Calculated properties

Within rSCAN, Ti2GaN in R3m (in the unit cell of Ti2AlN) is found to have an average DOS within approximately ±0.2 eV of the Fermi level of 0.448 states/eV per atom and a mean Fermi velocity ⟨vF⟩ of 3.512 10⁵ m/s. Within r²SCAN, In4SbAsBi2 in I-4 (remark: without LO-TO splitting) is found to have a highest phonon wavenumber at q = 0 (without LO–TO splitting) of 197 cm⁻¹. Within PBEsol, AlB3Sb3As in Cm is found to have a formation energy from the elements of 0.3 eV per atom. CaAgBi in F-43m was studied in r2SCAN+D3(BJ), where its formation energy from the elements equals -0.6 eV per atom. KBaSb in F-43m was studied in RPA@r2SCAN, where its formation energy from the elements equals -0.9 eV per atom. ZnAl2Se4 in I-42m was studied in PBEsol on HSE06 bands + spin-orbit coupling, where its electron mobility averaged over all directions at room temperature equals 429.6 cm²/Vs, its μe,ab (300 K) equals 468.3 cm²/Vs, its electron mobility along the c axis at room temperature equals 352.3 cm²/Vs, its hole mobility at room temperature averaged over x, y and z equals 55.56 cm²/Vs, its hole mobility within the (001) plane at room temperature equals 63.20 cm²/Vs and its hole mobility μh along [001] at room temperature equals 40.28 cm²/Vs. Within PBEsol, Rh2Cu3 in C2/m is found to have an a-axis length of 4.540 Å, a lattice parameter b of 2.620 Å, a lattice parameter c of 10.54 Å, a mass density of 10.62 g cm⁻³, a mean nearest-neighbour distance of 2.547 Å and an average distance d_avg from Rh to the 12 nearest atoms of 2.627 Å. Within HSE03, BaIrSiO6 in P312 (+1% uniaxial strain along [11-20]) is found to have an average volume per atom of 14 Å^3/atom. hexagonal WO3 in P6/mmm was studied in LDA, where its formation energy from the elements equals -2.6 eV per atom. Experimentally, WO3 (yellow, P21/c) has a formation enthalpy of -840 kJ/mol (298 K). Within r2SCAN+D3(BJ)-ATM, InBiTa2O8 in P-1 (remark: doubtful: it includes the strain energy of another functional's geometry) is found to have a formation energy referenced to the P-1 phases of BiTaO4 and InTaO4 of 7.293 meV/atom. Pt3CdO6 in Cmmm (in the unit cell of Pt3ZnO6) was studied in r²SCAN, where its mean nearest-neighbour distance equals 2.000 Å and its ⟨d⟩ from the Cd site to its 8 NNs equals 2.347 Å. Mn2CoGa in F-43m (+1.2% biaxial strain in the (001) plane) was studied in PBEsol (remark: doubtful), where its theoretical Eg equals 0.0 eV. Experiment gives unstrained Mn2CoGa (F-43m) a band gap of 0 eV (metallic, no gap). Within PBEsol, Ba3SrMg2As4 in Cm (remark: doubtful) is found to have a static dielectric constant of 17. fluorite-type PbF2 was studied in HSE06+BSE, where its binding energy of the first direct exciton equals 0.818 eV and its BSE refractive index at 589 nm equals 2.022. Experimentally, it has a refractive index of 1.7415 (cubic, single crystal, at 1000 nm). Sc4CuRuAg4 in Cmmm was studied in PBEsol, where its mass density equals 7.442 g cm⁻³, its mean nearest-neighbour distance equals 2.805 Å, its a-axis length equals 4.720 Å, its lattice parameter b equals 15.54 Å, its lattice parameter c equals 4.720 Å and its average distance d_avg from Ru to the 8 nearest atoms equals 2.802 Å. Within r²SCAN, HgCd4Se5 in I-4 is found to have a theoretical minimum direct band gap of 0.680 eV.